compound & symmetry & system & functional & result & expt. \\
\hline
Cs3 F1 H2 & Cmcm, orthorhombic & - & r²SCAN+D3(BJ) & calculated minimum direct energy gap 3.009 eV & - \\
A-type yttrium oxide & - & [1$\bar{1}$00] axis strained by -3.6%, remaining dimensions unchanged & mBJ & calculated minimum direct energy gap 6.155 eV & unstrained Y2O3 (Ia-3): band gap = 5.6 eV (approximate) \\
Al3 Ga1 P2 Sb2 & Amm2, orthorhombic & -2% uniaxial strain parallel to [001] & DD-RSH-CAM & calculated minimum direct energy gap 1.137 eV & - \\
zinc metastannate & Amm2, orthorhombic & - & evGW@r²SCAN & calculated minimum direct energy gap 3.077 eV & ZnSnO3 (R-3): optical gap = 3.7 eV (at an unstated temperature, by optical absorption) \\
CaMg$_{2}$Hg$_{3}$O$_{6}$ (calcium magnesium mercury oxide) & C2/m, monoclinic & - & GW (G0W0@PBE) & calculated minimum direct energy gap 3.545 eV & - \\
Cd3ZnSe4 & P-43m & on the lattice of Cd3ZnS4 & DFT-PBEsol & calculated minimum direct energy gap 0.951 eV & - \\
Cu1 O1 Sc1 Te1 & P4/nmm, tetragonal & - & hybrid DFT (HSE06) & calculated minimum direct energy gap 1.959 eV & - \\
F1 N1 S1 & P$\bar{4}$2$_{1}$c, tetragonal & pressure: 3 GPa & evGW0@r²SCAN & calculated minimum direct energy gap 6.316 eV; median optical transition energy 11.98 eV & - \\
Rb2SCl4Br2 & I4/mmm & - & RS-DDH & calculated minimum direct energy gap 3.772 eV & - \\
B3 In1 N4 & R3m, rhombohedral & - & hybrid DFT (HSE06) & calculated minimum direct energy gap 1.096 eV & - \\
Cl1 P1 Te1 & P3m1, trigonal & - & DD-PBE0 & calculated minimum direct energy gap 1.416 eV & - \\
hexaiodobenzene (C$_{6}$I$_{6}$) & - & -1.5% (001) biaxial strain & HSE06+D3 & calculated minimum direct energy gap 2.171 eV; m$_{h}$* (harmonic average over directions) 1.620 m_e & - \\